Simulation summary

Compound, Symmetry, experiment, Theory, Atomic volume [Å³ per atom]
cubic Co2SiO4, "Fd-3m, No. 227", Co2SiO4 (Pnma): volume 10.56 Å³/atom (diffraction), r²SCAN+rVV10, 9
monoclinic Zn3FeSe4, "Cm, No. 8", -, r2SCAN, 23